First-principles data

Zr4SnGe (space group Imma) was studied in HSE06, where its calculated Eg equals 0.00 eV.
inverse perovskite Ca3SnO was studied in r²SCAN, where its lowest optical phonon frequency at Γ (imaginary shown as negative) equals 120.3 1/cm.
Within HSE06, Zr6PdSi2 (space group P-62m) is found to have an average DOS within approximately ±0.2 eV of the Fermi level of 0.712 states/eV per atom.
Within HSE12s, δ-Pd2Al3 is found to have a lowest optical phonon frequency at Γ (imaginary shown as negative) of 146.9 1/cm.
Within LDA, B20 nickel monosilicide (space group P2_13) (uniaxial [111] strain of +2.4%) is found to have an average DOS within approximately ±0.2 eV of the Fermi level of 0.339 states/eV per atom, a strain energy per atom of 4.130 meV per atom and a σ_uniaxial (tensile > 0) of 4.770 GPa.
Ag4Cd2InGa (space group Cmmm) was studied in HSE06, where its V/N equals 19.0 Å³/atom.
BaSr2ZnSi2O8 (space group P-3m1) (ε_biax = -2.25% in the (11-20) plane) was studied in PBEsol, where its static dielectric constant ε0 equals 23.2.
Within RPA@r²SCAN, Sn2Se (space group P63/mmc) is found to have an E_f of -0.06 eV/atom.
TiCu (space group Cmmm) was studied in optB88-vdW, where its V/N equals 14.2 Å³/atom. In experiments on TiCu (P4/mmm), the volume is 14.08 Å³/atom (diffraction).
Within HSE06, BaSrBi10 (space group C2/m) is found to have a V/N of 34.0 Å³/atom.
LiBaOH (space group P4/nmm) was studied in MACE-MPA-0 (machine-learned potential), where its c44 equals 19.35 GPa, its polycrystalline Poisson's ratio ν (Hill average) equals 0.282, its polycrystalline longitudinal sound velocity equals 4.396 km/s, its vt (polycrystal) equals 2.423 km/s and its ΘD (elastic) equals 326.4 K.
Within LDA, tetragonal barium titanate (ε_biax = -2.4% in the (110) plane) is found to have a calculated Eg of 1.77 eV. Measurements on unstrained BaTiO3 (perovskite, P4mm) find a band gap of 3.3 eV (approximate).